First-principles data

Experiment gives unstrained AlH3 (R-3c) an optical gap of 3.72 eV (powder, UV-vis diffuse reflectance absorption edge). We ran GW (G0W0 from PBE) on AlH3 [R-3c] (-0.8% biaxial strain in the (0001) plane) and found that its computed band gap is 4.27 eV.
When Ta3NbC4 [Pmmm, No. 47] (-0.75% uniaxial strain along [001]) is calculated with PBE, the energy relative to the unstrained cell is 1.074 meV/atom and the uniaxial stress, positive in tension is -3.643 GPa.
We ran PBE on La12Co6Pb [Im-3] and found that its energy of formation is -0.19 eV per atom.
When HgGaAlO4 [R3m] (+3% shear strain between [11-20] and [0001]) is calculated with LDA (remark: doubtful: the cells may differ in a second way, such as a distortion that only some of them made, so their differences needn't come from the stated change), the computed band gap is 0.85 eV.
In the lab, CoFe (phase not stated) shows a density of 8.3 g/cm³ (Permendur, nominal 50% Co). We ran PBE on CoFe [P-6m2, No. 187] (remark: not the ground state) and found that its lattice constant a is 2.500 Å, its lattice constant c is 4.190 Å, its density is 8.406 g/cm³, its mean distance to the nearest neighbour is 2.500 Å, its shortest distance from Fe to its first shell of neighbours is 2.500 Å and its longest distance from Fe to its first shell of neighbours is 2.544 Å.
We ran WC on a nanosheet of WMoSe4 (+0.75% uniaxial strain in its plane, at right angles to a shortest lattice vector) and found that its computed smallest direct gap is 1.442 eV.
We ran SevenNet-l3i5 (machine-learned potential) on Ni3Al4 [C2/m, No. 12] (-1% uniaxial strain along [010]) and found that its volume is 14.0 Å³ per atom.
Experiment gives Au2Pb (Fd-3m) a = 7.946 Å (C15 Cu2Mg type). We ran PBE on cubic Laves phase Au2Pb and found that its lattice constant a is 8.134 Å, its density is 14.84 g/cm³ and its mean distance to the nearest neighbour is 3.041 Å.